Simulation summary

## C22H18N4O6S2 (space group P21/c), under uniaxial strain of +1.5% in the [100] direction
r2SCAN+D3(BJ)-ATM results
remark: doubtful
effective mass of electrons: 5.10 mₑ

## silicon (space group C2/m), +2.4% (010) biaxial strain
Stillinger-Weber (force field) results
cell volume per atom: 22 Å3/atom
observed: unstrained Si (Fd-3m): volume 20.02 Å³/atom (298 K, diffraction)